Calculated properties

DFT-LDA gives Ag$_{4}$Ni (space group C2/m) (remark: doubtful) a largest spin moment on one atom of 0.000 μB.

r²SCAN gives L12 Ni$_{3}$Sn (ε_[001] = +1.6%, uniaxial) (remark: without LO-TO splitting) a highest zone-center phonon frequency of 260 cm⁻¹.

HSE predicts that H$_{4}$SnNCl$_{3}$ (space group R3) (remark: without LO-TO splitting) has a highest zone-center phonon frequency of 3477 cm⁻¹.

DFT-LDA predicts that HfRuNiAl (space group F$\bar{4}$3m) has a volume of 14 Å³ per atom.

GGA-PBEsol predicts that Fe$_{2}$CoPtNi$_{2}$ (space group P4mm) has a volume of 12 Å³ per atom.

r2SCAN+D3(BJ) predicts that YBi$_{3}$S$_{4}$Se$_{2}$ (space group Pm) has a density of 6.162 g/cm³, a mean distance to the nearest neighbour of 2.740 Å, a lattice constant a of 7.076 Å, a lattice constant b of 4.051 Å, a lattice constant c of 9.722 Å and a β of the conventional cell of 104.3 °.

GGA-PBEsol predicts that NaAsSe$_{2}$ (space group R$\bar{3}$m) (remark: without LO-TO splitting) has a highest zone-center phonon frequency of 228 cm⁻¹.

HSE gives HfTi$_{3}$Zr$_{4}$N$_{2}$ (space group Fmmm) a density of states within about 0.2 eV of the Fermi level of 0.696 states/eV per atom.

vdW-DF-cx predicts that Sr$_{3}$SSe$_{2}$ (space group Immm) has a volume of 29 Å³ per atom.

GGA-PBEsol gives Pb6CdSe7 (space group I4/mmm) an elastic constant C13 of 14.60 GPa, an elastic constant C33 of 132.8 GPa, an elastic constant C44 of 15.19 GPa, a Poisson's ratio (Hill average) of 0.276, a longitudinal speed of sound in a polycrystal of 3.318 km/s and a transverse speed of sound in a polycrystal of 1.845 km/s.

BEEF-vdW predicts that CdTl$_{4}$P$_{4}$S (space group R3m) (1.5 GPa) has a volume of 28 Å³ per atom.

vdW-DF-cx predicts that HfSn2PtS8 (space group C2/m) (remark: doubtful: it includes the strain energy of another functional's geometry) has a formation energy of -0.8 eV per atom.

optB88-vdW predicts that Al3Tl2P3S3 (space group Pm) has a mean electron effective mass of 0.20 electron masses.

GGA-PBEsol predicts that Ir$_{3}$WO$_{8}$ (space group Immm) (remark: doubtful: the cell and its end members may not have kept one structure) has an energy of mixing from IrO2 and WO2 in the P42/mnm structure of -6.064 meV/atom.

rev-vdW-DF2 predicts that Ba$_{2}$AgAu$_{4}$Sb$_{3}$ (space group P$\bar{4}$m2) has a calculated band gap of 0.0 eV.

optB88-vdW predicts that sinoite (disilicon dinitride oxide) (applied [001]–[100] shear of +3.38%) has a calculated smallest direct gap of 4.997 eV.

SevenNet-l3i5 (machine-learned potential) gives Na2HfO3 (space group C2/c) a bulk modulus of 58 GPa.

rVV10 predicts that BaPbI (space group R$\bar{3}$m) (ε_[11$\bar{2}$0] = +3%, uniaxial) has a volume of 44 Å³ per atom.

In experiments on GaSe (P63/mmc), the volume is 24.13 Å³/atom (diffraction). HSE06+D3(BJ) predicts that β-gallium(II) selenide (space group P6$_{3}$/mmc) has a volume of 24 Å³ per atom.

HSE gives barium metavanadate (space group Pbam) a calculated smallest direct gap of 3.629 eV.

SevenNet-0 (machine-learned potential) predicts that LaFeGe$_{3}$ (space group I4mm) (biaxial ε$_{∥}$ = -1.5%, (001) plane) has an energy relative to the unstrained cell of 3.425 meV/atom and a mean in-plane stress, positive in tension of -1.926 GPa.

PET-OMat-S+D3(BJ) (machine-learned potential) gives Au$_{2}$MnZrSe$_{4}$ (space group Fmm2) a formation energy of -0.4 eV per atom.

r2SCAN+rVV10 gives CdHg$_{3}$S$_{4}$ (space group R3m) (0.5 GPa) a volume of 25 Å³ per atom.

As measured, unstrained AlAs (F-43m) has a smallest direct gap of 3.1 eV (0 K, at zone centre). GW (G0W0 from HSE06) predicts that wurtzite aluminum arsenide (ε_[0001] = -2.4%, uniaxial) has a calculated smallest direct gap of 2.647 eV.

EV93 gives NaRhSe2 (space group P-3m1) a calculated smallest direct gap of 0.979 eV.

HSE predicts that Ga$_{2}$Al$_{5}$P$_{4}$Sb$_{3}$ (space group R3m) has a volume of 24 Å³ per atom.

HSE gives Nb$_{2}$Ni$_{3}$Co (space group R$\bar{3}$m) (5 GPa) a density of states within about 0.2 eV of the Fermi level of 1.014 states/eV per atom.

HSE gives Hf$_{4}$NbVC$_{6}$ (space group C2/m) (remark: without LO-TO splitting) a highest zone-center phonon frequency of 737 cm⁻¹.

r²SCAN predicts that NiLuZn (space group P$\bar{6}$2m) has a density of states within about 0.2 eV of the Fermi level of 0.754 states/eV per atom, a shear modulus (Hill average) of 25.99 GPa, a Young's modulus (Hill average) of 71.96 GPa, an elastic constant C11 of 127.2 GPa, an elastic constant C12 of 98.18 GPa and an elastic constant C13 of 90.99 GPa.

PET-OMAD-S (machine-learned potential) gives PbGe$_{4}$S$_{2}$Se$_{3}$ (space group R3m) (remark: without LO-TO splitting) a highest zone-center phonon frequency of 238 cm⁻¹.

r²SCAN gives HgMgSe2 (space group Pmc21) (+2.4% biaxial strain in the (001) plane) a volume of 29 Å³ per atom.

MEAM (force field) predicts that CSi$_{3}$ (space group P$\bar{6}$m2) (biaxial ε$_{∥}$ = +0.75%, (0001) plane) has an energy relative to the unstrained cell of 2.229 meV/atom and a mean in-plane stress, positive in tension of 3.125 GPa.